First-principles data

Within PET-OMat-S (machine-learned potential), Pd2Co2GeSi3 (Pm) is found to have a GH of 63.97 GPa, a VRH-averaged elastic modulus E of 169.2 GPa, a Poisson's ratio from the Hill-averaged bulk and shear moduli of 0.323, a longitudinal wave speed cL in a polycrystal of 5.771 km/s, a polycrystalline shear wave velocity of 2.953 km/s and a Debye temperature from elastic constants of 410.6 K.
Mn2SeTe (P-6m2) was studied in MACE-MPA-0 (machine-learned potential) (remark: not the ground state), where its GH equals 24.02 GPa, its VRH-averaged elastic modulus E equals 61.28 GPa, its c11 equals 77.52 GPa, its c12 equals 36.72 GPa, its c13 equals 27.62 GPa and its c33 equals 71.88 GPa.
Within PET-OMAD-S (machine-learned potential), Ba2Hf2SiCl5 (Immm) is found to have a GH of 8.61 GPa and a VRH-averaged elastic modulus E of 24.05 GPa.
B2S2Te (I41md) was studied in GGA-PBE, where its GH equals 60.13 GPa, its VRH-averaged elastic modulus E equals 139.0 GPa, its c11 equals 160.8 GPa, its c12 equals 19.21 GPa and its c13 equals 25.41 GPa.
Within PET-MAD-S 1.6 (machine-learned potential), CsRbCl2 (R-3m) is found to have a GH of 8.00 GPa, a VRH-averaged elastic modulus E of 20.44 GPa, a c11 of 25.15 GPa, a c12 of 8.12 GPa, a c13 of 12.23 GPa and a c33 of 22.28 GPa.
Bi3Sb (Pm) was studied in DFT-LDA (remark: doubtful), where its GH equals 15.26 GPa, its VRH-averaged elastic modulus E equals 40.77 GPa, its Poisson's ratio from the Hill-averaged bulk and shear moduli equals 0.336, its longitudinal wave speed cL in a polycrystal equals 2.566 km/s, its polycrystalline shear wave velocity equals 1.276 km/s and its Debye temperature from elastic constants equals 132.7 K.
Ni2NF (P-4m2) was studied in PET-OMAD-S (machine-learned potential), where its GH equals 45.66 GPa, its VRH-averaged elastic modulus E equals 123.5 GPa, its c11 equals 209.8 GPa, its c12 equals 47.39 GPa, its c13 equals 124.2 GPa and its c33 equals 348.0 GPa.
Within PBEsol+D3, Cd4S3Te (P3m1) is found to have a GH of 12.88 GPa, a VRH-averaged elastic modulus E of 36.28 GPa, a c11 of 84.52 GPa, a c12 of 60.37 GPa, a c13 of 51.37 GPa and a c33 of 101.2 GPa.
MnPtNi2 (Pmm2) was studied in SevenNet-0 (machine-learned potential), where its GH equals 37.08 GPa, its VRH-averaged elastic modulus E equals 102.5 GPa, its Poisson's ratio from the Hill-averaged bulk and shear moduli equals 0.382, its longitudinal wave speed cL in a polycrystal equals 3.996 km/s, its polycrystalline shear wave velocity equals 1.744 km/s and its Debye temperature from elastic constants equals 252.6 K.
Within EAM (force field), Fe2CoNi (I4/mmm) is found to have a GH of 45.35 GPa, a VRH-averaged elastic modulus E of 122.8 GPa, a c11 of 153.6 GPa, a c12 of 136.2 GPa, a c13 of 128.2 GPa and a c33 of 167.9 GPa.
TaNbP2 (Imm2) was studied in GGA-PBEsol, where its GH equals 119.8 GPa, its VRH-averaged elastic modulus E equals 302.1 GPa, its Poisson's ratio from the Hill-averaged bulk and shear moduli equals 0.262, its longitudinal wave speed cL in a polycrystal equals 6.423 km/s, its polycrystalline shear wave velocity equals 3.650 km/s and its Debye temperature from elastic constants equals 484.4 K.
Within PET-MAD-S 1.6 (machine-learned potential), CuAl5 (P-3m1) is found to have a GH of 26.02 GPa, a VRH-averaged elastic modulus E of 71.26 GPa, a c11 of 137.8 GPa, a c12 of 71.64 GPa, a c13 of 61.84 GPa and a c33 of 153.7 GPa.
Hg5Se2Te3 (R3m) was studied in PET-MAD-S 1.6 (machine-learned potential), where its GH equals 10.19 GPa, its VRH-averaged elastic modulus E equals 28.21 GPa, its c11 equals 60.62 GPa, its c12 equals 32.61 GPa, its c13 equals 28.18 GPa and its c33 equals 67.57 GPa.
Within DFT-LDA, Mg2AsI (R3m) is found to have a GH of 9.31 GPa, a VRH-averaged elastic modulus E of 25.02 GPa, a c11 of 59.65 GPa, a c12 of 32.48 GPa and a c13 of 11.29 GPa.
ScInN2 (Imma) was studied in GGA-PBEsol, where its GH equals 115.6 GPa, its VRH-averaged elastic modulus E equals 289.6 GPa, its highest Gamma-point phonon wavenumber of the calculated cell equals 586.6 cm-1, its energy per atom referenced to the R-3m atomic arrangement equals 17.57 meV/atom, its Poisson's ratio from the Hill-averaged bulk and shear moduli equals 0.253 and its longitudinal wave speed cL in a polycrystal equals 7.294 km/s.
Within MACE-MPA-0 (machine-learned potential), Mg2CdZn3S6 (P3m1) is found to have a GH of 23.20 GPa, a VRH-averaged elastic modulus E of 61.64 GPa, a c11 of 92.09 GPa, a c12 of 46.94 GPa, a c13 of 38.54 GPa and a c33 of 107.6 GPa.
Within MACE-MPA-0 (machine-learned potential), NiAg (R-3m) is found to have a GH of 48.37 GPa, a VRH-averaged elastic modulus E of 128.2 GPa, a c11 of 215.3 GPa, a c12 of 98.37 GPa, a c13 of 69.52 GPa and a c33 of 201.6 GPa.
Zn2Al2O5 (P63/mmc) was studied in SevenNet-l3i5 (machine-learned potential), where its GH equals 58.88 GPa, its VRH-averaged elastic modulus E equals 158.7 GPa, its c11 equals 248.4 GPa, its c12 equals 158.3 GPa, its c13 equals 102.4 GPa and its c33 equals 346.0 GPa.
Within PET-OMat-S (machine-learned potential), Co2NiAl (Pmmm) is found to have a GH of 69.17 GPa, a VRH-averaged elastic modulus E of 182.6 GPa, a Poisson's ratio from the Hill-averaged bulk and shear moduli of 0.320, a longitudinal wave speed cL in a polycrystal of 5.927 km/s, a polycrystalline shear wave velocity of 3.050 km/s and a Debye temperature from elastic constants of 452.3 K.
Within MACE-MPA-0 (machine-learned potential), Mg3Zr3Tl2 (Amm2) is found to have a GH of 25.24 GPa and a VRH-averaged elastic modulus E of 66.49 GPa.
Within MACE-MPA-0 (machine-learned potential), Sc2GeHfO7 (Cm) is found to have a GH of 42.67 GPa, a VRH-averaged elastic modulus E of 115.0 GPa, a Poisson's ratio from the Hill-averaged bulk and shear moduli of 0.348, a longitudinal wave speed cL in a polycrystal of 6.103 km/s, a polycrystalline shear wave velocity of 2.944 km/s and a Debye temperature from elastic constants of 409.9 K.
Within WC, Cd3S2Te (I-4m2) is found to have a GH of 14.28 GPa, a VRH-averaged elastic modulus E of 39.40 GPa, a c11 of 83.11 GPa, a c12 of 35.45 GPa and a c13 of 48.53 GPa.
Within SevenNet-0+D3(BJ) (machine-learned potential), CdInAlO4 (R3m) is found to have a GH of 31.62 GPa, a VRH-averaged elastic modulus E of 88.77 GPa, a c11 of 198.0 GPa, a c12 of 117.2 GPa, a c13 of 127.4 GPa and a c33 of 263.0 GPa.
Pb2Ge2C (Cm) was studied in PET-OMAD-S (machine-learned potential), where its GH equals 10.23 GPa, its VRH-averaged elastic modulus E equals 27.68 GPa, its Poisson's ratio from the Hill-averaged bulk and shear moduli equals 0.353, its longitudinal wave speed cL in a polycrystal equals 2.339 km/s, its polycrystalline shear wave velocity equals 1.115 km/s and its Debye temperature from elastic constants equals 131.2 K.
CrPbO4 (Cmmm) was studied in MACE-MPA-0 (machine-learned potential), where its GH equals 48.73 GPa and its VRH-averaged elastic modulus E equals 131.5 GPa.
Within GGA-PBEsol, half-Heusler yttrium palladium bismuthide is found to have a GH of 41.69 GPa, a VRH-averaged elastic modulus E of 108.0 GPa, a c11 of 141.5 GPa, a c12 of 61.23 GPa, a c44 of 42.74 GPa and a Poisson's ratio from the Hill-averaged bulk and shear moduli of 0.295.
Within GGA-PBE, Sc3AlN4 (P4/mmm) is found to have a GH of 156.4 GPa, a VRH-averaged elastic modulus E of 373.0 GPa, a c11 of 418.8 GPa, a c12 of 61.65 GPa, a c13 of 119.7 GPa and a c33 of 381.4 GPa.
Within MACE-MPA-0+D3(BJ) (machine-learned potential), Na2Te (P63/mmc) (at 0.5 GPa) is found to have a GH of 13.84 GPa, a VRH-averaged elastic modulus E of 36.05 GPa, a c11 of 53.28 GPa, a c12 of 35.76 GPa, a c13 of 14.45 GPa and a c33 of 44.78 GPa.
Within PET-MAD-S 1.6 (machine-learned potential), SrMg2Al (P4/mmm) is found to have a GH of 19.54 GPa, a VRH-averaged elastic modulus E of 48.66 GPa, a c11 of 40.34 GPa, a c12 of 21.97 GPa, a c13 of 27.57 GPa and a c33 of 61.21 GPa.
Within GGA-PBEsol, Sn2SSe (P4/mmm) (in the Cd2SSe lattice) is found to have a GH of 27.13 GPa, a VRH-averaged elastic modulus E of 75.34 GPa, a c11 of 154.8 GPa, a c12 of 152.3 GPa, a c13 of 29.67 GPa and a c33 of 280.3 GPa.
wurtzite gallium monoarsenide was studied in DFT-LDA, where its GH equals 45.35 GPa, its VRH-averaged elastic modulus E equals 112.8 GPa, its total energy per atom referenced to the zinc-blende (B3) structure equals 12.37 meV/atom, its Poisson's ratio from the Hill-averaged bulk and shear moduli equals 0.244 and its hardness (Vickers, empirical estimate) equals 6.848 GPa. Measurements on GaAs (F-43m) find a shear modulus of 46.6 GPa, a Young's modulus of 117 GPa, a Poisson's ratio of 0.24 and a Knoop hardness of 7.35 GPa (Knoop microindentation).
Hg2MgTe3 (Imm2) was studied in PET-OMat-S (machine-learned potential), where its GH equals 13.13 GPa and its VRH-averaged elastic modulus E equals 34.70 GPa.